First-principles data

Calculations on tetragonal K2TaBiS6 [P4/mmm, no. 123] with DFT-PBE yield an average DOS within approximately ±0.2 eV of the Fermi level of 0.508 states/eV per atom.
With DFT-PBEsol, we obtain for In3N2P [P3m1] a formation energy of 0.06 eV atom⁻¹.
Calculations on a free-standing 2D crystal of indium(II) selenide (under an in-plane biaxial strain of +1%) with PET-OMat-S (machine-learned potential) (remark: without LO-TO splitting) yield a highest optical phonon frequency at Γ of 211 cm-1.
Calculations on trigonal LaYAl2O6 [P-3m1, no. 164] with DFT-PBE yield a V/N of 12.9 A^3/atom.
Calculations on a free-standing 2D crystal of MoReS2Se2 with PBE+SOC (remark: doubtful) yield a work function Φ of 4.71 eV.
With PET-OMat-S (machine-learned potential), we obtain for Pb2SeTe [R-3m] a V/N of 32.6 A^3/atom.
With DFT-PBE, we obtain for monoclinic Tb4CoSb9 [C2/m, no. 12] a V/N of 26.4 A^3/atom.
With rev-vdW-DF2, we obtain for rhombohedral PbSiP2 [R3m, no. 160] (under 2 GPa) a V/N of 24.6 A^3/atom.
With DFT-PBEsol, we obtain for orthorhombic Mg3Cu5 [C222, no. 21] (under uniaxial strain of +1% in the [001] direction) a V/N of 13.9 A^3/atom.
With DFT-PBE, we obtain for monoclinic ordered LiCl0.75Br0.25 [C2/m, no. 12] (under biaxial strain of +2.4% in the (010) plane, other dimensions fixed) a conduction-band effective mass of 0.40 m0.
Calculations on hexagonal TaNb5N6 [P-6, no. 174] with DFT-r2SCAN yield a formation energy of -1.39 eV atom⁻¹.
Calculations on rhombohedral Li4AuInPb2 [R-3m, no. 166] with PET-OMat-S (machine-learned potential) yield a V/N of 19.4 A^3/atom.
Calculations on trigonal ordered W0.5Mo0.5N [P-3m1, no. 164] (under biaxial strain of +2% in the (0001) plane, other dimensions fixed) with PET-OMat-S (machine-learned potential) yield an energy difference ΔE with respect to the unstrained lattice of 18.93 meV/atom and a mean in-plane stress σ_∥ (positive = tensile) of 14.20 GPa.
With GFN1-xTB (tight binding), we obtain for orthorhombic CoNiSi2 [Pmn21, no. 31] ((001) biaxial strain, ε = +2%) a V/N of 13.1 A^3/atom.
Calculations on monoclinic lanthanum lutetium oxide [C2/m, no. 12] (under uniaxial strain of +2% in the [100] direction) with DFT-r2SCAN yield a conduction-band effective mass of 1.25 m0.
Calculations on γ-germanium(IV) nitride [Fd-3m, no. 227] with DFT-PBEsol yield a lowest Γ-point phonon frequency excluding acoustic modes (imaginary reported as negative) of 149.0 cm-1.
Calculations on monoclinic MgSn2O4 [C2/m, no. 12] with DFT-PBEsol yield a theoretical E_g^dir of 0.988 eV.
With PET-MAD-S 1.6 (machine-learned potential), we obtain for rhombohedral Li2BiNbO6 [R-3, no. 148] ((0001) biaxial strain, ε = -0.5%) a V/N of 11.1 A^3/atom.
With DFT-HSE06, we obtain for rhombohedral manganese(II) metasilicate [R-3, no. 148] (at the lattice parameters of MnGeO3) a theoretical E_g^dir of 4.705 eV and a maximum local spin moment of 4.590 μB.
Calculations on trigonal aluminium arsenate [P3121, no. 152] with LAK yield a conduction-band effective mass of 0.47 m0.
With DFT (LDA), we obtain for trigonal titanium orthosilicate [P321, no. 150] (remark: doubtful) a hole conductivity effective mass (directional harmonic mean) of 2.241 m0.
With vdW-DF-cx, we obtain for trigonal cobalt dinitride [P-3m1, no. 164] (at the lattice parameters of CoO2) an average DOS within approximately ±0.2 eV of the Fermi level of 1.036 states/eV per atom and a mean magnitude of the group velocity on the Fermi surface of 2.856 10⁵ m/s.
With DFT-HSE06, we obtain for MgSnN2 [R3m] (at 10 GPa) a theoretical bandgap of 0.91 eV. In the lab, MgSnN2 (alloy, Fm-3m) at ambient pressure shows a band gap of 2.3 eV.
Calculations on tetragonal chromium mononitride [I4/mmm, no. 139] (shear strain of +1.5% between the [110] and [001] directions) with DFT-r2SCAN yield a theoretical bandgap of 0.00 eV.